DFT results

formula	symmetry	case	theory	remark	result	experiment
CdBeZnHgTe₄	I4̄	-	HSEsol	-	computed band gap 1.79 eV	-
LiO	P4₂/mnm	Na_{Li}, 1/16 substitution	DFT-PBEsol	-	computed widest gap near the Fermi level 3.125 eV; computed gap between filled and empty levels 3.125 eV	undoped LiO (P63/mmc): optical gap 3.0 eV (powder, 295 K, UV/Vis diffuse reflectance)
CaRuCoSi2	I-4m2	-	DFT-r2SCAN	-	lattice constant a 4.026 Å; lattice constant c 9.817 Å; density 5.349 g/cm³; mean distance to the nearest neighbour 2.477 Å; shortest distance between two atoms 2.313 Å	-
Ag₈In₂Sn	C2/m	(100) face, 14.3 Å thin film	DFT-r2SCAN	-	work function 4.23 eV	-
Nb₂SC MAX phase	-	(112̄0) face, 4.9 Å thin film	DFT-r2SCAN	-	density of states within about 0.2 eV of the Fermi level 0.493 states/eV per atom	-
Ru₂NiCu	P4/mmm	(110) face, 9.0 Å thin film	DFT-HSE06	-	computed band gap 0.00 eV	-
Al₂SeSTe	Cc	-	DFT-r2SCAN	-	onset of strong absorption (10 per μm) 3.322 eV; reflectance at 589 nm 19.28 %; refractive index at 589 nm 2.565; extinction coefficient at 589 nm 0.000; refractive index at 193 nm 2.182; extinction coefficient at 193 nm 2.029	-
Sn₃S₄Se₂	R3	sheet, 2 monolayers	HISS	doubtful	electron affinity 4.88 eV	-
CsHf₂Br₉	P2/c	S_{Br} (site 2 of 5), 1/36 substitution	r2SCAN+D3(BJ)	-	computed gap between filled and empty levels 1.178 eV	-
CoPt₂Ni	-	(100) film, thickness ≈ 9 Å, indexed as {110} in the underlying tetragonal cell, Pd substituted for the outermost Pt	DFT-HSE06	-	magnetic moment 1.02 μB/atom	-
SrMg₅	P4/mmm	V_{Sr}×, calculated in a cell of 54 atoms	MS-PBEl	-	density of states within about 0.4 eV of the Fermi level 0.505 states/eV per atom	-
Ca₂LaNbO₆	C2/m	-	DFT-r2SCAN	-	volume 14.3 Å³/atom	-
Ga₅AlAsSb₅	Pm	Fᵢ×, calculated in a cell of 24 atoms	DFT-r2SCAN	doubtful: the moment doesn't fit the electron count, so bands are partly filled on this k-mesh	net spin moment of the cell 0.704 μB; largest spin moment on one atom 0.148 μB	-
ScInSe₂	R3̄m	-	SevenNet-0 (machine-learned potential)	-	bulk modulus 38 GPa	-
Ca₄PAsBr₂	P2/m	Se_{Br} (site 2 of 2), 1/8 substitution	DFT-r2SCAN	-	net spin moment of the cell 0.999 μB; largest spin moment on one atom 0.174 μB	-
Fe₉AlGa₂	P3̄m1	-	DFT-HSE06	-	computed band gap 0.00 eV	-
Bi2SbTe	R-3m	(11-20) surface, 11.5 Å film	HSEsol	doubtful: it includes the strain energy of another functional's geometry	surface energy 0.30 J/m2	-
Ba₂GeAs₂	P2₁/c	In_{Ge}, 1/8 substitution	PET-OMat-S (machine-learned potential)	-	substitution energy 0.23 eV	-
Ga₂PAs	-	(0001) film, ca. 13 Å thick	rMGGAC	doubtful: the run may have ended in a false, metastable or unconverged electronic or spin state	work function 4.22 eV	-
GaAlP2	P21/m	(001) surface, 19.3 Å film	HISS	-	ionization potential 5.43 eV	-
Sr₂Sn	-	(001) film, thickness of about 10 Å, with substitution of the outermost Sr by Eu	DFT-PBEsol	-	mean distance to the nearest neighbour 3.287 Å; height between the outermost atoms 8.062 Å; distance from a replaced site to the nearest atom of the rest of the film 3.236 Å	-
PbGeTeO₆	P312	(112̄0) face, 5.1 Å thin film	DFT-HSE06	-	computed smallest direct gap 4.646 eV	-
TaPt	P4/mmm	-	DFT-HSE06	doubtful: it includes the strain energy of another functional's geometry	formation energy -0.77 eV/atom	-
Ca₆Cu₆As₃PSb₂	P6̄	-	DFT-r2SCAN	-	volume 19.6 Å³/atom	-
Ga₃AlP₄	P3m1	-	r2SCAN+rVV10	-	computed widest gap near the Fermi level 1.678 eV; computed gap between filled and empty levels 1.678 eV	-
MgRu₂Ge₂	I4/mmm	Os_{Ru}, 1/10 substitution	DFT-PBEsol	-	density of states within about 0.4 eV of the Fermi level 0.380 states/eV per atom	-
Sc₂Pd₂Sn	R3̄m	(0001) face, 4.9 Å thin film	r2SCAN+SOC	-	surface energy 1.32 J/m2	-
Sc5C	R-3m	-	DFT-PBEsol	-	formation energy -0.21 eV/atom	-
Zn₃Ta₂O₈	C2/c	Au_{Zn} (site 2 of 2), 1/6 substitution	DFT-HSE06	-	computed widest gap near the Fermi level 1.838 eV; computed gap between filled and empty levels 1.838 eV; net spin moment of the cell 1 μB; largest spin moment on one atom 0.497 μB	undoped Zn3Ta2O8 (C2/c): band gap 4.5 eV (powder, UV-Vis diffuse reflectance)
In₃Al₂P₅	Cm	Pb_{Al} (site 1 of 2), 1/6 substitution	DFT-r2SCAN	-	substitution energy 2.00 eV	-
Zr3TaS8	R-3m	sheet, 3 layers	rVV10	-	cleavage energy 0.39 J/m2	-
CdHgSeTe	R3m	(112̄0) face, 8.9 Å thin film	DFT-r2SCAN	-	ionization potential 5.54 eV	-